DFT results

According to PBEsol, Ca₄PCl₅ [C2/m, no. 12] (+1% [100] uniaxial strain) has an average volume per atom of 27 Å³ per atom.
According to HSE06, Ba₂V₃O₉ [P2₁, no. 4] (-1% biaxial strain parallel to (001)) has an average volume per atom of 15 Å³ per atom. Experiment gives unstrained Ba2V3O9 (P21) a volume of 14.70 Å³/atom (diffraction).
At the r²SCAN level, MnInSn [Pmmm, no. 47] shows an average volume per atom of 23 Å³ per atom.
At the HSE06 level, Rh₂PdAuNi₄Ge₄ [I4mm, no. 107] (+1.6% biaxial strain parallel to (001)) shows an average volume per atom of 14 Å³ per atom.
At the SevenNet-0 (machine-learned potential) level, BaSbO3 [R-3] (-0.75% biaxial strain in the (11-20) plane) shows an average volume per atom of 16 Å³ per atom.
At the PET-MAD-S 1.6 (machine-learned potential) level, MgSc₂O₄ [Fd3̄m, no. 227] shows an average volume per atom of 12 Å³ per atom.
At the r2SCAN-L level, Ti2PtPdGa2 [P-6m2] (at 4 GPa) shows an average volume per atom of 15 Å³ per atom.
At the PET-OMAD-S (machine-learned potential) level, AgCu8 [I4/mmm] shows an average volume per atom of 12 Å³ per atom.
At the SevenNet-l3i5 (machine-learned potential) level, In₄NP₂Sb [P4̄m2, no. 115] shows an average volume per atom of 25 Å³ per atom.
At the HSE06 level, RbNaMg₂As₂ [P4mm, no. 99] shows an average volume per atom of 27 Å³ per atom.
According to HSE06, Sr₆ZrO₈ [Fm3̄m, no. 225] (under an applied pressure of 4 GPa) has an average volume per atom of 17 Å³ per atom.
According to Stillinger-Weber (force field), zinc-blende CdSe [F-43m] (+1.2% biaxial strain in the (110) plane) has an average volume per atom of 28 Å³ per atom. In the lab, unstrained CdSe (P63mc) shows a volume of 28.05 Å³/atom (diffraction).
At the PBEsol level, MgCd₃Hg₂S₆ [P3m1, no. 156] shows an average volume per atom of 25 Å³ per atom.
According to HSE06, Pd₂PtSn₄ [C2/m, no. 12] has an average volume per atom of 20 Å³ per atom.
At the optB88-vdW level, SrPb₂SnTe₄ [P4/mmm, no. 123] shows an average volume per atom of 35 Å³ per atom.
According to PBEsol, B20 CoSi has an average volume per atom of 11 Å³ per atom.
According to r2SCAN-L, W₃Te [Pm3̄n, no. 223] has an average volume per atom of 17 Å³ per atom.
According to PBEsol, Mo₂PtNi [Cmmm, no. 65] has an average volume per atom of 14 Å³ per atom.
According to LAK, Fe₇Pd [Im3̄m, no. 229] has an average volume per atom of 13 Å³ per atom.
According to r²SCAN, IrAgCuGa [F-43m] has an average volume per atom of 14 Å³ per atom.
At the SCAN+rVV10 level, Ti₃CuN [P6₃/mmc, no. 194] shows an average volume per atom of 13 Å³ per atom.
At the PBEsol level, wurtz-stannite Ag₂CdSiS₄ (-0.8% biaxial strain parallel to (010)) shows an average volume per atom of 21 Å³ per atom.
At the r²SCAN level, CdYAsSe [R3m, no. 160] shows an average volume per atom of 32 Å³ per atom.
At the r2SCAN+SOC level, W₄MoC₅ [Amm2, no. 38] shows an average volume per atom of 10 Å³ per atom.
According to PBEsol, Sr₄ZnIn [P4/mmm, no. 123] (+2.4% [001] uniaxial strain) has an average volume per atom of 37 Å³ per atom.
According to PET-OMat-S (machine-learned potential), CaTi₂Pt₂ [I4/mmm, no. 139] has an average volume per atom of 20 Å³ per atom.
At the HSE06 level, ScCuAg [I4mm] shows an average volume per atom of 17 Å³ per atom.
At the r²SCAN level, MgCdInBi [Pmmm, no. 47] shows an average volume per atom of 25 Å³ per atom.
At the WC level, LiAl2BiO6 [R3] shows an average volume per atom of 10 Å³ per atom.
At the PBEsol level, Ge₄Se₂STe [Cmmm, no. 65] shows an average volume per atom of 22 Å³ per atom.
According to PET-OMat-S (machine-learned potential), RbCuTe [P6̄m2, no. 187] has an average volume per atom of 32 Å³ per atom.
At the PBEsol level, Hf₆AuSn [Pm3̄, no. 200] shows an average volume per atom of 20 Å³ per atom.